Calculated properties

Crystal	Symmetry	System	Theory	Remark	Result	observed
ZrS2(001) surface	#227	t_film = 7.7 Å	HISS	-	IP 6.7 eV	ZrS2 (P-3m1): ionisation energy 6.9 eV (single crystal, (001) face, photoemission threshold)
Rb2IrF6	#225	neutral Rb vacancy (VRb), calculated in a cell of 36 atoms	MVS	-	net magnetic moment of the simulation cell (spin only) 5 μB; maximum atom-resolved spin moment 0.908 μB	-
Ga4AlP2As3	Imm2	neutral P-on-Ga antisite (site 4 of 4), 50-atom cell	r²SCAN+D4+SOC	-	calculated widest DOS gap near the Fermi level EF 0.540 eV; calculated HOMO-LUMO energy gap ΔEHL 0.411 eV	-
ScHf4Rh5(101) surface	#123	t_film = 12.6 Å	HSE06	-	near-Fermi-level density of states (DOS, window half-width ≈ 0.2 eV) 0.517 states/eV per atom	-
YMn2Ge2	#139	neutral interstitial Y (Y_{i}), calculated in a cell of 25 atoms	HISS	-	near-Fermi-level density of states (DOS, window half-width ≈ 0.4 eV) 0.260 states/eV per atom; spin polarization near the Fermi level -36.32 %; net magnetic moment of the simulation cell (spin only) 38.11 μB; maximum atom-resolved spin moment 4.110 μB	-
MgLa2Rh4Si3	#115	neutral Si vacancy (VSi) (5-fold site), calculated in a cell of 30 atoms	HSE06	-	near-Fermi-level density of states (DOS, window half-width ≈ 0.4 eV) 0.400 states/eV per atom	-
KLa2TaO6	#146	neutral O vacancy (VO) (3-fold site), calculated in a cell of 30 atoms	r2SCAN	-	avg. 1NN radial relaxation around the defect (+ outward, − inward) -0.009 Å	-
GaAl6P4As3	Imm2	-	DD-RSH-CAM	-	calculated widest DOS gap near the Fermi level EF 1.914 eV; calculated HOMO-LUMO energy gap ΔEHL 1.914 eV	-
CrHfCN	#123	Ti substituting for Hf (TiHf), substituted fraction x = 1/8	PBEsol+DMFT	-	largest long-lived d-shell local moment in the paramagnetic state 2.742 μB; maximum short-time (τ = 0) d-shell moment 3.045 μB	-
HfTi3C2N2(110) surface	#99	t_film = 6.5 Å	HISS	doubtful: it includes the strain energy of another functional's geometry	surface energy 1.5 J m⁻²	-
NaScIn2Cl6	R3	Hg substituting for In (site 2 of 2), 1 in 8	HSE06	-	calculated widest DOS gap near the Fermi level EF 2.316 eV; calculated HOMO-LUMO energy gap ΔEHL 1.276 eV; net magnetic moment of the simulation cell (spin only) 1 μB; maximum atom-resolved spin moment 0.496 μB	-
Fe6GaAl	#123	-	r2SCAN	-	near-Fermi-level density of states (DOS, window half-width ≈ 0.4 eV) 0.455 states/eV per atom; spin polarization near the Fermi level -44.03 %; maximum atom-resolved spin moment 2.587 μB	-
Y3Co2Zn	P4/mmm	-	LDA	-	magnetic moment per atom 0.1 μB/atom	-
La2YIn3Te6(010) surface	#12	t_film = 6.7 Å	PBEsol	-	IP 3.5 eV	-
Lu2ZrTiO7	#74	-	optB88-vdW	doubtful: it includes the strain energy of another functional's geometry	enthalpy of mixing ΔH_mix from the Fd-3m end members Lu2Ti2O7 and Lu2Zr2O7 1.874 meV per atom	-
Al3B2N5	#160	-	rMS-RPBEl	-	calculated widest DOS gap near the Fermi level EF 3.337 eV; calculated HOMO-LUMO energy gap ΔEHL 3.337 eV	-